DFT results

* Ga2Al2As2PSb (P2, no. 3): vdW-DF3-opt2 average volume per atom 23.9 Å³/atom
* AuCdI3 (C2/m, no. 12): SevenNet-0+D3(BJ) (machine-learned potential) (remark: doubtful: it relaxed to a cell whose proportions differ from the given one's by over 8%) average volume per atom 34.0 Å³/atom
* FeSi-type CoGe: LDA (remark: without LO-TO splitting) highest Γ-point phonon frequency 310 1/cm
* RbScO2 (P63/mmc, no. 194), -2% uniaxial strain along [1-100]: MS0 average volume per atom 14.7 Å³/atom; vs experimental value: unstrained RbScO2 (P63/mmc): volume 14.63 Å³/atom (diffraction)
* ordered PbS0.4Se0.6 (I4/mmm, no. 139), +3% biaxial strain in the (001) plane: mBEEF energy difference ΔE with respect to the unstrained lattice 17.73 meV atom⁻¹, average in-plane stress (tensile positive) 3.187 GPa
* CoGaGe (F-43m, no. 216): PBEsol K_0 140 GPa
* CaAuGe (P-6m2, no. 187): PBEsol ρ_calc 8.232 g/cm3, average nearest-neighbour interatomic distance 2.772 Å, unit-cell parameter a 4.473 Å, lattice parameter c 3.604 Å, ⟨d_NN⟩ (Ca site, 12-fold coordination) 3.149 Å
* TiS3 (Cmcm): rVV10 theoretical E_g 0.25 eV; vs experimental value: TiS3 (P21/m): band gap 0.9 eV (77 K, photocurrent spectroscopy)
* SrPtGe2Si (I4mm): PBEsol density of states within about 0.2 eV of the Fermi energy 0.330 states/eV per atom, Hill shear modulus 43.62 GPa, Hill Young's modulus E_H 113.6 GPa, C11 145.8 GPa, C12 61.47 GPa, C13 74.22 GPa
* Mo2Rh (Fd-3m, no. 227): PBEsol (remark: without LO-TO splitting) highest Γ-point phonon frequency 289 1/cm
* BaSr2MgTe4 (Cmmm, no. 65): r²SCAN electron effective mass 0.39 m₀
* Sc2SbBi (P63/mmc, no. 194): WC density of states within about 0.2 eV of the Fermi energy 0.235 states/eV per atom